compound & symmetry & experiment & functional & remark & calculated bandgap [eV] \\
\hline
monoclinic VTaBeBi$_2$O$_9$ & Cm, No. 8 & - & hybrid DFT (HSE06) & - & 2.44 \\
scheelite-type thulium vanadate & - & TmVO4 (I41/amd): band gap = 3.7 eV (optical measurement) & DFT (r2SCAN) & 4f levels left out & 2.99 \\
barium disilicate & No. 14 & - & DFT (r2SCAN) & - & 5.47 \\
Mg$_4$As$_2$Te & No. 194 & - & hybrid DFT (HSE06) & - & 1.51 \\
NaLiBe3O4 & I41/a & - & DD-RSH-CAM & - & 10.13 \\
BiAlO$_3$ & No. 54 & - & hybrid DFT (HSE06) & - & 3.50 \\
Zn$_3$Si$_7$P$_6$ & No. 217 & - & DFT (r2SCAN) & - & 0.00 \\
CuZn$_4$S$_4$Cl & No. 198 & - & DFT (r2SCAN) & - & 1.96 \\
NaCa2NiCl3 & P4/mmm & - & r2SCANh & - & 1.74 \\
Sc2Ti3O9 & C2/c & - & hybrid DFT (HSE06) & - & 4.29 \\
LaInN$_2$ & No. 166 & - & hybrid DFT (HSE06) & - & 1.95 \\
alpha-V$_3$S & - & - & DFT (r2SCAN) & - & 0.00 \\